According to r2SCAN, tetragonal MoPt3Zn2 (P4/mmm) has a states at the Fermi level of 0.45 per eV per atom.
According to r²SCAN+rVV10, LuOBr (R-3m) has a volume of 20 Å³ per atom. In the lab, LuOBr (P4/nmm) shows a volume of 19.73 Å³/atom (293 K, diffraction).
At the r2SCAN level, hexagonal Ta3SiC2 (P63/mmc) shows a width of hyperbolic range of 0.00 eV and a mean interband ε2 from 800 to 2500 nm of 50.
At the r2SCAN level, pyrite-type osmium diselenide shows an interband ε2 (3 eV) of 16 and an interband ε2 (5 eV) of 14.
According to r2SCAN, tetragonal RuRh2 (I4/mmm) has a reflectance (450 nm) of 77 %, a reflectance (550 nm) of 81 %, a reflectance (633 nm) of 80 % and a reflectance (650 nm) of 80 %.
At the r2SCAN level, monoclinic Eu3(BO3)2F3 (C2/c) shows an effective density of valence states at 300 K of 1.5e+21 per cm³, a distance to the next valence band of its spin of 0.00 eV and a distance to the valence top of the other spin of 0.36 eV.
According to r2SCAN, trigonal Mg2Ti4CN (P-3m1) has a field gradient Vzz (N) of -0.28 ×10²¹ V/m², a field gradient's asymmetry (N) of 0.00, a quadrupole coupling size (N) of 0.140 MHz and a highest NQR line (N) of 0.105 MHz.
At the r2SCAN level, rhombohedral Li2HgZnF6 (R3) shows an energy above hull of 30 meV/atom, a cohesive energy of 3.54 eV/atom, a density of 5.89 g/cm³ and a formation energy with spin-orbit coupling of -2.494 eV/atom.